Calculated properties

Task: estimate the AM05 result for O4RuW (Cmmm).
Answer: DOS near EF (about ±0.2 eV) 0.500 states/eV per atom

Task: estimate the LDA result for wurtzite SZn.
Answer: volume 19 Å3/atom
When SZn (P63mc) is measured, the volume is 19.81 Å³/atom (diffraction).

Task: estimate the HSE06 result for Cd2SSe (P3m1) (+2% uniaxial strain along [0001]).
Answer: theoretical direct band gap 1.262 eV

Task: estimate the AM05 result for BaPb3 (Pm-3m) (remark: doubtful).
Answer: DOS near EF (about ±0.2 eV) 0.354 states/eV per atom and avg. Fermi velocity vF 4.549 10⁵ m/s